Calculated properties

compound  space group  system  method  remark  result  lab value
AsFO  P2_1  -  DFT-LDA  -  theoretical minimum direct band gap 4.279 eV  -
As3Ga4Sb  P6_3mc  -  PET-OMat-S (machine-learned potential)  -  Voigt–Reuss–Hill shear modulus 33.83 GPa; Hill-averaged Young's modulus 83.20 GPa; C11 100.4 GPa; C12 33.81 GPa; C13 18.92 GPa; C33 117.7 GPa  -
CaSbS2F  P4/nmm  -  PET-MAD-S 1.6+D3(BJ) (machine-learned potential)  without LO-TO splitting  highest Γ-point phonon frequency 414 1/cm  -
PtSe3TeZr  Cm  at a pressure of 1 GPa  rev-vdW-DF2  -  density of states within about 0.2 eV of the Fermi energy 0.279 states/eV per atom  -
Fe3Ni  R-3m  -  vdW-DF-cx  -  magnetic moment 2.08 Bohr magnetons per atom  -
Cs2PdS2  Cmc2_1  -3.6% isotropic strain within the (100) plane  evGW0@r2SCAN  -  theoretical electronic band gap 2.66 eV  -
CoInTaTi  P4mm  -  PET-OMat-S (machine-learned potential)  -  Voigt–Reuss–Hill shear modulus 57.98 GPa; Hill-averaged Young's modulus 151.8 GPa; C11 223.3 GPa; C12 96.09 GPa; C13 83.02 GPa; C33 221.5 GPa  -
Ir7Ni  I4/mmm  -  MACE-MPA-0 (machine-learned potential)  without LO-TO splitting  highest Γ-point phonon frequency 184 1/cm  -
AgAlPdZn  F-43m  -  HSEsol  -  theoretical electronic band gap 0.00 eV  -
RhCo5  C2/m  -  DFT-LDA  -  average volume per atom 10.6 Å3/atom  -
alpha-As2Te3  C2/m  +2% uniaxial strain along [001]  HSE06+D3(BJ)  -  theoretical electronic band gap 0.79 eV  unstrained As2Te3 (alpha, monoclinic, C2/m): band gap = 0.46 eV
La6Se8Y  Fm-3m  -  DFT (PBEsol)  -  average volume per atom 28.6 Å3/atom  -